- ordered Al0.25Ga0.75N [Pm-3m, #221]: DFT-PBE calculated bandgap 0.9 eV [experiment: Al0.25Ga0.75N (alloy, P63mc): band gap 3.95 eV (film, 106 nm, 300 K, spectroscopic ellipsometry)]